Calculated properties

We ran r2SCAN+rVV10 on Al4CrO5(OH)5 [Cmc21] and found that its theoretical band gap is 2.96 eV.

We ran DD-r2SCANH with spin-orbit coupling on LiGaS$_{2}$ [I$\bar{4}$2d] and found that its theoretical band gap is 5.07 eV. Experimentally, LiGaS2 (orthorhombic Pna21) has a band gap of 4.15 eV (single crystal, optical absorption).

We ran r2SCAN+rVV10 on Cs$_{5}$ScTe$_{8}$ [I$\bar{4}$] and found that its theoretical band gap is 1.00 eV.

We ran LDA on PbHfO$_{3}$ [Amm2] and found that its theoretical band gap is 2.59 eV. As measured, PbHfO3 (perovskite, Pbam) has a band gap of 3.4 eV (optical measurement).